Calculated properties

formula	symmetry	functional	average volume per atom [Å³ per atom]	measured
orthorhombic Ba$_{2}$CdSi$_{2}$ (barium cadmium silicide)	Immm, no. 71	r²SCAN+rVV10	28.9	-
monoclinic Hg$_{2}$SO$_{4}$	P2/c, no. 13	r²SCAN+rVV10	16.4	volume = 16.61 Å³/atom (diffraction)
ScNiAs	P63mc	r²SCAN+rVV10	15.3	-
Th2PaPt4	I-42d	DFT-PBE	23.3	-
hexagonal BaIn$_{2}$As$_{2}$ (barium indium arsenide)	P6$_{3}$/mmc, no. 194	hybrid DFT (HSE06)	30.3	-
monoclinic RhSn intermetallic	P2$_{1}$/c, no. 14	DFT (r2SCAN)	17.1	RhSn (P213): volume = 16.92 Å³/atom (diffraction)
ZnNiF6	R-3	DFT (r2SCAN)	11.1	-
trigonal KTaW$_{2}$O$_{9}$ (potassium tantalum tungsten oxide)	P3m1, no. 156	DFT (r2SCAN)	13.5	-
Y3Os8B6	Fmmm	r²SCAN+rVV10	13.5	-
tetragonal Nb$_{4}$BaO$_{5}$F	P4/mmm, no. 123	DFT-PBEsol	13.1	-
ScHfI6	R3	r²SCAN+rVV10	37.2	-
monoclinic Y$_{2}$C$_{2}$O$_{10}$S	C2/c, no. 15	DFT (r2SCAN)	11.9	-
orthorhombic BiTeBr	Pnma, no. 62	r²SCAN+rVV10	34.3	-
orthorhombic AlTi$_{2}$O$_{5}$ (aluminum titanium oxide)	Cmcm, no. 63	DFT (r2SCAN)	10.8	-
Na3O	P-3m1	r²SCAN+rVV10	22.0	-
orthorhombic AgBaP$_{3}$O$_{9}$	P2$_{1}$2$_{1}$2$_{1}$, no. 19	r²SCAN+rVV10	14.1	volume = 14.38 Å³/atom (diffraction)
tetragonal CoRh$_{2}$Zn intermetallic	I$\bar{4}$m2, no. 119	DFT (r2SCAN)	13.2	-
Ca2WH7	C2/m	DFT (r2SCAN)	11.1	-
tetragonal Pt$_{2}$CuGa intermetallic	P4/mmm, no. 123	DFT (r2SCAN)	14.0	-
rhombohedral Mg$_{2}$BiI (magnesium bismuth iodide)	R$\bar{3}$m, no. 166	DFT-PBE	37.1	-
orthorhombic LaRh intermetallic	Pnma, no. 62	DFT-PBEsol	22.6	-
cubic Nb$_{6}$GaTe (niobium gallium telluride)	Pm$\bar{3}$, no. 200	DFT (r2SCAN)	17.8	-
hexagonal SrCu intermetallic	P6$_{3}$/mmc, no. 194	vdW-DF-cx	30.0	-
rhombohedral Bi$_{2}$PbTe$_{2}$Se$_{2}$	R$\bar{3}$m, no. 166	optB86b-vdW	31.7	-